Sn5Ge4Si3 [P3m1] by B1WC (remark: doubtful) => calculated width of the largest electronic gap close to E_F 0.277 eV, calculated energy separation between the highest filled and lowest empty states 0.277 eV
Mg2Cd3S4Te [I-4m2], Cu_Mg defect, 10% Cu doping by PBEsol => calculated width of the largest electronic gap close to E_F 0.902 eV, calculated energy separation between the highest filled and lowest empty states 0.000 eV
Ba3Sr3As4P2 [P-62m], Cu_i^0 defect, supercell of 36 atoms by SCAN+rVV10 => calculated width of the largest electronic gap close to E_F 0.326 eV, calculated energy separation between the highest filled and lowest empty states 0.000 eV
B6As5Sb [Pm], Al_B defect (site 6 of 6), sublattice concentration 1/24 by HSE06 => calculated width of the largest electronic gap close to E_F 1.480 eV, calculated energy separation between the highest filled and lowest empty states 1.480 eV
wadsleyite (magnesium orthosilicate) [Imma], Sb_Si defect, sublattice concentration 1/4 by HSE06 => calculated width of the largest electronic gap close to E_F 2.292 eV, calculated energy separation between the highest filled and lowest empty states 1.300 eV, total magnetic moment per cell 1 μB, max. atomic spin moment m_s 0.213 μB [lab value: undoped Mg2SiO4 (forsterite, Pnma): optical gap 7.5 eV (single crystal, onset of absorption, possibly excitonic, band gap may be higher, optical transmission)]
arsenic selenide [C2/m], Mn_As defect (6-fold site), sublattice concentration 1/12 by evGW0@r2SCAN (remark: doubtful) => calculated width of the largest electronic gap close to E_F 0.675 eV, calculated energy separation between the highest filled and lowest empty states 0.675 eV [lab value: undoped As2Se3 (amorphous): optical gap 1.8 eV (300 K, optical absorption)]
LaNiO6At [P312] by HSE06 (remark: doubtful) => calculated width of the largest electronic gap close to E_F 1.292 eV
tin disulfide [R-3m], Ir_Sn defect (site 1 of 2), sublattice concentration 1/12 by r²SCAN => calculated width of the largest electronic gap close to E_F 1.179 eV, calculated energy separation between the highest filled and lowest empty states 0.083 eV [lab value: undoped SnS2 (hexagonal, P-3m1): band gap 2.3 eV]
Rb2MnCl6 [Fm-3m], I_Cl defect, sublattice concentration 1/24 by PBEsol => calculated width of the largest electronic gap close to E_F 0.761 eV, calculated energy separation between the highest filled and lowest empty states 0.761 eV
K2MgGeS4 [C2], In_Ge defect, sublattice concentration 1/4 by r²SCAN (remark: doubtful) => calculated width of the largest electronic gap close to E_F 3.155 eV, calculated energy separation between the highest filled and lowest empty states 0.000 eV
rock salt barium oxide [Fm-3m] by DD-r2SCANH => calculated width of the largest electronic gap close to E_F 4.154 eV, calculated energy separation between the highest filled and lowest empty states 4.154 eV [lab value: band gap 4.2 eV (single crystal)]
titanium dichloride, Sc_Ti defect in a sheet, sublattice concentration 1/12 by r²SCAN => calculated width of the largest electronic gap close to E_F 0.983 eV, calculated energy separation between the highest filled and lowest empty states 0.000 eV
GeSb2Te4 [R3m] by HSE06 => calculated width of the largest electronic gap close to E_F 0.414 eV, calculated energy separation between the highest filled and lowest empty states 0.414 eV
LuSi2NbO8 [I-4], V_Si^0 defect (site 1 of 2), supercell of 60 atoms by HSE12 => calculated width of the largest electronic gap close to E_F 3.255 eV, calculated energy separation between the highest filled and lowest empty states 3.255 eV, total magnetic moment per cell 4 μB, max. atomic spin moment m_s 0.778 μB
InGaAl3As5 [Cm], neutral As vacancy (site 2 of 5), 30-atom cell by RS-DDH (remark: doubtful: a missing or small moment may come from starting with too little spin, or none) => calculated width of the largest electronic gap close to E_F 0.944 eV, total magnetic moment per cell 0.000 μB, max. atomic spin moment m_s 0.000 μB
AgAuS2 [P2_1/c], Se_S defect (3-fold site), 6.25% Se doping by evGW@r2SCAN => calculated width of the largest electronic gap close to E_F 1.522 eV, calculated energy separation between the highest filled and lowest empty states 1.522 eV
MgZn3O4 [Cc], Zn_i^0 defect, supercell of 32 atoms by GW (G₀W₀@r2SCAN) => calculated width of the largest electronic gap close to E_F 1.929 eV, calculated energy separation between the highest filled and lowest empty states 1.929 eV [lab value: Mg0.25Zn0.75O (alloy, wurtzite, P63mc): band gap 3.8 eV (film, 300 K, optical absorption)]
BaSi4O9 [P-6c2], S substituting for O (3-fold site), 1 in 18 by PBEsol => calculated width of the largest electronic gap close to E_F 3.889 eV, calculated energy separation between the highest filled and lowest empty states 3.889 eV
Pb3CdSn3Te7 [P1] by HSE06 => calculated width of the largest electronic gap close to E_F 0.611 eV, calculated energy separation between the highest filled and lowest empty states 0.611 eV
InGa3P3As [Amm2], Sn substituting for Ga (next to 1 As and 3 P), 1 in 12 by HSE06 => calculated width of the largest electronic gap close to E_F 1.386 eV, calculated energy separation between the highest filled and lowest empty states 0.000 eV
MgY2HfO6 [R3], Se_O defect (site 1 of 2), sublattice concentration 1/24 by GW (G₀W₀@r2SCAN) => calculated width of the largest electronic gap close to E_F 5.605 eV, calculated energy separation between the highest filled and lowest empty states 5.605 eV
LiNbO3-type zinc metastannate [R3c], Ir_Sn defect, sublattice concentration 1/8 by HSE06 => calculated width of the largest electronic gap close to E_F 1.785 eV, calculated energy separation between the highest filled and lowest empty states 1.785 eV, total magnetic moment per cell 1 μB, max. atomic spin moment m_s 0.621 μB [lab value: undoped ZnSnO3 (R3c): band gap 3.4 eV]
Mg3Nb6O11 [P-3m1] by DD-r2SCANH => calculated width of the largest electronic gap close to E_F 1.496 eV, calculated energy separation between the highest filled and lowest empty states 1.496 eV
NaTlCdTe2 [C2/m] by PBEsol => calculated width of the largest electronic gap close to E_F 1.034 eV, calculated energy separation between the highest filled and lowest empty states 1.034 eV